Simulation summary

We ran DFT (PBEsol) on LiSr2O2I (space group No. 166) (remark: without LO-TO splitting) and found that its ω_max(Γ) is 790 cm-1. When MoSrO4 (I41/a) at ambient pressure is measured, the volume is 14.59 Å³/atom (diffraction). When MoSrO4 (space group No. 88) (under 16 GPa) is calculated with r2SCAN meta-GGA, the atomic volume is 12.6 A^3/atom. We ran PET-OMat-S (machine-learned potential) on AlGa2In3P6 (space group No. 6) (under +2.25% shear between [010] and [100]) and found that its strain-induced change in total energy is 1.857 meV atom⁻¹ and its shear stress is 1.129 GPa. We ran MACE-MPA-0 (machine-learned potential) on CrCd3 (space group Pm-3m) (remark: not the ground state) and found that its E_form is 0.23 eV atom⁻¹. We ran r2SCAN meta-GGA on VWNb2S8 (space group No. 65) and found that its E_form is -0.92 eV atom⁻¹. When Sr2SeI2 (space group No. 164) is calculated with DD-r2SCANH, the calculated direct gap Eg,dir is 5.368 eV and the median optical transition energy is 8.685 eV. Experiment gives MnB (Pnma) a volume of 8.59 Å³/atom (300 K, diffraction). When beta-MnB is calculated with SevenNet-0 (machine-learned potential), the atomic volume is 8.3 A^3/atom. We ran HSE06 hybrid DFT on Sc2Te3 (space group No. 70) (under biaxial strain of +1.5% in the (100) plane, other dimensions fixed) and found that its calculated direct gap Eg,dir is 0.804 eV, its strain-induced change in total energy is 3.886 meV atom⁻¹ and its average in-plane stress (tensile positive) is 1.317 GPa.